DFT results

## Lu5Tl3 (space group P6_3/mcm)
r²SCAN results
volume: 26.8 Å³/atom

## HfNiCuAl (space group P-6m2)
r²SCAN results
volume: 14.6 Å³/atom

## Cu2MnV3(PO4)6 (space group P1)
r²SCAN+U results
volume: 11.9 Å³/atom

## Zr3Rh2PdZnIn2 (space group Amm2)
r²SCAN results
volume: 18.4 Å³/atom

## Cu2RuO5 (space group C2/m)
r²SCAN results
volume: 13.2 Å³/atom

## ScMoRh6 (space group P4/mmm)
r²SCAN results
volume: 14.4 Å³/atom

## NaAg2CuCl6 (space group P1)
r²SCAN+U results
volume: 23.1 Å³/atom

## Li4Mn3Ti3Sn2O16 (space group Cm)
r²SCAN+U results
volume: 10.8 Å³/atom

## InGa2UCl8 (space group P2/m)
r²SCAN+rVV10 results
volume: 31.8 Å³/atom

## CaPdCu4 (space group P-6m2)
r²SCAN results
volume: 15.3 Å³/atom

## Cu2O (space group I4_1/amd)
r²SCAN results
volume: 11.6 Å³/atom
observed: Cu2O (Pn-3m): volume = 12.97 Å³/atom (diffraction)

## LaPt9In2 (space group R-3m)
r²SCAN results
volume: 18.3 Å³/atom

## Cu14ZnSi (space group Amm2)
r²SCAN results
volume: 11.6 Å³/atom

## Ta5Nb6Rh (space group Cmmm)
r²SCAN results
volume: 17.6 Å³/atom

## BaCuCrS3 (space group P21/m)
r²SCAN results
volume: 20.5 Å³/atom

## CrH2Cl6 (space group C2/c)
r²SCAN+U+rVV10 results
volume: 21.0 Å³/atom

## Ba8Sn2Bi (space group C2/m)
r²SCAN results
volume: 48.6 Å³/atom

## SbI5F6 (space group P-1)
r²SCAN+rVV10 results
volume: 25.7 Å³/atom
observed: volume = 27.74 Å³/atom (diffraction)

## MnScCr2Se6 (space group R3)
r²SCAN results
volume: 21.4 Å³/atom

## Rb2SiOS2 (space group C2/m)
r²SCAN+rVV10 results
volume: 26.5 Å³/atom

## BaPt2GaSn (space group P4/nmm)
r²SCAN results
volume: 22.8 Å³/atom

## HfTi3P4 (space group P3m1)
r²SCAN results
volume: 16.1 Å³/atom

## LaNi4Zn (space group F-43m)
r²SCAN results
volume: 14.3 Å³/atom

## CsLiPu2S4 (space group Cmcm)
r²SCAN+rVV10 results
volume: 25.8 Å³/atom